Simulation summary

DFT-HSE06 predicts that Ir-site Au (Au_Ir) in Hf5Ir3 (#193) (Au doping level: 8.33%) has an electronic density of states near the Fermi level (within about 0.4 eV) of 0.664 states/eV per atom.

RS-DDH gives NaZnAsO4 (I-4) a computed largest spacing between adjacent energy levels near the Fermi level of 6.451 eV and a computed energy gap between occupied and unoccupied states of 6.451 eV.

DFT-PBEsol predicts that V substituting for Rh in Rh (Fm-3m) (12.5% V) has an electronic density of states near the Fermi level (within about 0.4 eV) of 1.061 states/eV per atom.

DFT-HSE06 gives Ta2Nb6Co (#71) a computed band-gap energy of 0.00 eV.

HISS gives a (11-20) film of RuAgCu2 (about 8 Å thick) a net magnetic moment μ of 0.39 μB per atom.

DFT-r2SCAN gives In-site Hf (Hf_In) (site 2 of 2) in In2GaAs3 (#146) (1 of 8 replaced) an a-axis lattice constant of 7.319 angstrom, a lattice parameter c of 20.67 angstrom, a mean distance between the dopant and its 4 nearest neighbours of 2.600 angstrom and a volume change per atom of 0.534 %.

DFT-PBEsol predicts that the TiAu2(101) surface (#139) (d_slab = 9.5 Å) has an electronic density of states near the Fermi level (within about 0.2 eV) of 1.045 states/eV per atom, a spin polarisation in the vicinity of the Fermi level of 11.24 % and a maximum spin magnetic moment on a single atom of 0.388 μ_B.

DFT-HSE06 gives Na6Ca3Ge3Se2Br16 (#1) (near configuration) a computed largest spacing between adjacent energy levels near the Fermi level of 2.903 eV, a computed energy gap between occupied and unoccupied states of 2.903 eV and a binding energy E_b of the defect pair (negative for attraction) of -1.329 eV.

DFT-PBEsol gives Si-site Ga (Ga_Si) (next to 4 Ni and 6 V) in VNiSi (#156) (1 of 12 replaced) an electronic density of states near the Fermi level (within about 0.4 eV) of 0.738 states/eV per atom, a spin polarisation in the vicinity of the Fermi level of -0.89 %, a net spin magnetic moment per cell of 3.374 μ_B and a maximum spin magnetic moment on a single atom of 0.384 μ_B.

DFT-HSE06 predicts that a neutral O vacancy (3-fold site) in BaNiSe2O8 (R-3) (36-atom cell) has a computed largest spacing between adjacent energy levels near the Fermi level of 4.387 eV, a computed energy gap between occupied and unoccupied states of 4.387 eV, a net spin magnetic moment per cell of 6 μ_B and a maximum spin magnetic moment on a single atom of 1.772 μ_B.

DFT-HSE06 predicts that Mg substituting for Sn in AuInSn (P42/mmc) (1 in 8) has an electronic density of states near the Fermi level (within about 0.4 eV) of 0.318 states/eV per atom.

DFT-r2SCAN predicts that N-site P (P_N) (next to 3 Al and 3 Sc) in Sc2In2Al3N7 (#166) (P doping level: 14.3%) has an a-axis lattice constant of 3.142 angstrom, a lattice parameter c of 55.68 angstrom, a mean distance between the dopant and its 6 nearest neighbours of 2.510 angstrom and a volume change per atom of 8.582 %.

DFT-PBEsol predicts that Se-site Te (Te_Se) (next to 2 Sc and 4 Y) in YScSe2 (#123) (1 of 16 replaced) has an electronic density of states near the Fermi level (within about 0.4 eV) of 0.594 states/eV per atom.

HSE06+D3 predicts that a sheet of Bi2Sb2Se3Te3 (P2/m) (2 layers) has a computed E_g (direct) of 0.649 eV.

r2SCAN+D3(BJ) predicts that a neutral S-site vacancy (V_S) (site 4 of 4) in TaMoS4 (#1) (simulation box of 36 atoms) has an electronic density of states near the Fermi level (within about 0.4 eV) of 0.359 states/eV per atom.

TM predicts that the Pb4CdS5(110) surface (#79) (d_slab = 12.9 Å) (remark: doubtful: it includes the strain energy of another functional's geometry) has an E_surf of 0.36 J/m².

DFT-PBEsol predicts that the neutral C interstitial (C_i) in Co2PtNi (#123) (simulation box of 32 atoms) has a maximum change in position of a host atom of 0.080 angstrom.

WC gives C substituting for N (site 7 of 8) in ZrTa4Nb3N8 (P3m1) (12.5% C) an electronic density of states near the Fermi level (within about 0.4 eV) of 0.297 states/eV per atom.

DFT-HSE06 gives the Pb6S5(110) surface (#12) (d_slab = 11.8 Å) (remark: doubtful: it includes the strain energy of another functional's geometry) an E_surf of 0.23 J/m².

DFT-r2SCAN predicts that the Co2Pd3(10-11) surface (#166) (d_slab = 9.2 Å) has a net magnetic moment μ of 1.00 μB per atom.

As measured, Na5Co2S4Br (I4mm) has a = 9.146, c = 6.256 Å (single crystal, 293 K, single-crystal X-ray diffraction). DFT-PBEsol gives Na5Co2S4Br (#107) an a-axis lattice constant of 8.971 angstrom and a lattice parameter c of 6.089 angstrom.

DFT-r2SCAN predicts that a neutral Si-site vacancy (V_Si) (next to 3 Mo, 5 Si and 2 Zr) in Zr2MoSi6 (#21) (36-atom supercell, elemental reference states) has a formation energy of 2.20 eV.

DD-RSH-CAM gives a neutral Pb-on-Ca antisite (Pb_Ca) in Sr2CaPbSe4 (#10) (simulation box of 32 atoms) a computed largest spacing between adjacent energy levels near the Fermi level of 3.009 eV and a computed energy gap between occupied and unoccupied states of 3.009 eV.

r2SCAN+SOC predicts that TaMoN2 (#187) has a ΔH_f of -0.77 eV/atom.